Computed values

crystal	space group	system	theory	remark	result	experiment
Ga	Cmcm, no. 63	(010)-oriented surface, 4.0-Å-thick slab	DFT-r2SCAN	doubtful	electronic density of states near the Fermi level (within about 0.2 eV) 0.623 states/eV per atom	-
MgHg2Te3	Imm2	(100) surface, 9.2 Å film	DFT-r2SCAN	-	specific surface energy 0.21 J/m²	-
Ti2MnTe6	C2/m, no. 12	sheet, 2-layer stack	TM	-	electronic density of states near the Fermi level (within about 0.2 eV) 0.444 states/eV per atom; spin polarization near the Fermi level 20.21 %; maximum local spin moment 3.134 μ_B	-
Rh2AgZn3	Cmmm	(010) surface, 6.3 Å film	DFT-PBEsol	-	specific surface energy 1.81 J/m²	-
ScPd5Te	P4/mmm, no. 123	Cl(Te), sublattice concentration 1/4	DFT-HSE06	-	electronic density of states near the Fermi level (within about 0.4 eV) 0.277 states/eV per atom	-
Cs4OBr2	I4/mmm, no. 139	-	PBE0-1/3	-	calculated energy band gap 3.09 eV	-
Y3Ni	Pnma, no. 62	-	DFT-HSE06	-	calculated energy band gap 0.00 eV	band gap 0 eV (metallic, no gap)
Ni2AuIn2	P4/mbm, no. 127	Pb(In), sublattice concentration 1/12	BLYP	-	electronic density of states near the Fermi level (within about 0.4 eV) 0.479 states/eV per atom	-
Ga5AlN6	C222, no. 21	Va(Ga)^× (site 1 of 3), 24-atom host supercell	DD-PBE0	doubtful: the cell, or its vacuum, may be too small for this result	calculated largest energy gap near the Fermi level 1.545 eV; calculated gap between the highest occupied and lowest unoccupied levels 1.545 eV; M_tot per cell 1 μ_B; maximum local spin moment 0.416 μ_B	-
ordered Mg0.5Cd0.5S	Pmmn, no. 59	(010)-oriented surface, 10.6-Å-thick slab	DFT-HSE06	-	mean nearest-neighbour distance 2.600 Å; distance between the top and bottom atomic planes of the slab 8.173 Å; smallest interatomic separation 2.498 Å	-
Sc8C3Se4O	R-3m, no. 166	-	DFT-r2SCAN	-	electronic density of states near the Fermi level (within about 0.4 eV) 0.284 states/eV per atom	-
Au4Ag4Sn	I4/mmm, no. 139	(110)-oriented surface, 18.9-Å-thick slab	OFR2	doubtful	electronic density of states near the Fermi level (within about 0.2 eV) 0.302 states/eV per atom	-
Nb5Mo4Ru	P4/mmm, no. 123	(101)-oriented surface, 12.5-Å-thick slab	PET-MAD-S 1.6 (machine-learned potential)	-	specific surface energy 2.96 J/m²	-
MgTa2O6	P42/mnm	Sc substituting for Ta, 1 in 8	SCAN+rVV10	doubtful: the moment doesn't fit the electron count, so bands are partly filled on this k-mesh	M_tot per cell 0.895 μ_B; maximum local spin moment 0.230 μ_B	-
Co2PdNi2	R-3m, no. 166	(10-11)-oriented surface, 6.6-Å-thick slab	TM	-	work function 4.75 eV	-
InGa4P5	R3m	(11-20) surface, 3.9 Å film	DFT-r2SCAN	doubtful: it includes the strain energy of another functional's geometry	specific surface energy 0.65 J/m²	-
Ta4Mo5	I4/mmm, no. 139	(110)-oriented surface, 20.3-Å-thick slab	DFT-HSE06	-	electronic density of states near the Fermi level (within about 0.2 eV) 0.572 states/eV per atom	-
Zr3TiN4	Cmmm	neutral Zr vacancy (site 1 of 2), 32-atom cell, from the pure elements	DFT-PBEsol	-	formation energy 2.91 eV	-
WTiO4	P2_12_12, no. 18	(100)-oriented surface, 9.3-Å-thick slab	PBEsol+DMFT	-	largest local d moment surviving at long times in the paramagnet 0.094 μ_B; maximum short-time (τ = 0) d-shell moment 1.241 μ_B	-
SbScO3	R3m, no. 160	-	SevenNet-l3i5+D3(BJ) (machine-learned potential)	-	bulk modulus K 84 GPa	-
Li2MgRuO4	P2/m, no. 10	Li(i)^×, 32-atom host supercell	DFT-HSE06	-	calculated gap between the highest occupied and lowest unoccupied levels 1.664 eV; M_tot per cell 7 μ_B; maximum local spin moment 1.304 μ_B	-
Rb2P3	Fmmm	neutral H interstitial, 30-atom cell	DFT (LDA)	doubtful: the moment doesn't fit the electron count, so bands are partly filled on this k-mesh	M_tot per cell 0.820 μ_B; maximum local spin moment 0.189 μ_B	-
W2Mo5	I4/mmm, no. 139	(101)-oriented surface, 9.3-Å-thick slab	r²SCAN+SOC	-	work function 3.88 eV	-
Hf2SnGeO8	I-4m2, no. 119	-	DFT-PBEsol	-	mean atomic volume 12.3 Å^3/atom	-
TiCu2Al4	R3m, no. 160	(11-20)-oriented surface, 4.2-Å-thick slab	r²SCAN+rVV10	-	specific surface energy 1.53 J/m²	-
MgLi3	Pm-3m	Pb substituting for Li, 1 in 24	N12	-	electronic density of states near the Fermi level (within about 0.4 eV) 0.447 states/eV per atom	-
Cu2GeS3	Imm2	I substituting for S (next to 2 Cu and 2 Ge), 1 in 15	DFT-r2SCAN	-	lattice parameter a 3.904 Å; b-axis lattice constant 11.15 Å; unit-cell edge length c 5.238 Å; average distance from the dopant site to its 4 nearest neighbors 2.732 Å; ΔV_atom/V_atom 3.787 %	-
Hf2TiPt9	P4/mmm	neutral Ti-on-Hf antisite, 24-atom cell, from the pure elements	DFT-HSE06	doubtful: it includes the strain energy of another functional's geometry	formation energy 1.14 eV	-
YCuW2O8	P-1, no. 2	-	DFT-r2SCAN	-	median photon energy of the optical transitions 6.220 eV	-
TaMo2CN2	P-6m2, no. 187	(11-20)-oriented surface, 8.7-Å-thick slab	optB88-vdW	-	work function 4.75 eV	-
Au4In	C2/m, no. 12	N(i)^×, 30-atom host supercell	DFT-r2SCAN	-	largest host-atom relaxation distance 0.321 Å	-
Ta2NbWS8	Pmm2, no. 25	As(S) (site 4 of 4), sublattice concentration 1/32	HSE06+D3(BJ)	doubtful: it includes the strain energy of another functional's geometry	ΔE_sub 2.56 eV	-